We ran DFT-PBEsol on potassium silver bromide (KAgBr2) (P-3m1) and found that its computed energy gap is 2.1 eV.
We ran HSE06@PBE on MoSSe (P63mc) (+1.6% strain along [1-100], no Poisson relaxation) and found that its computed energy gap is 1.1 eV. Experimentally, MoSSe (P3m1) has an optical gap of 1.68 eV (film, 1 layer, photoluminescence).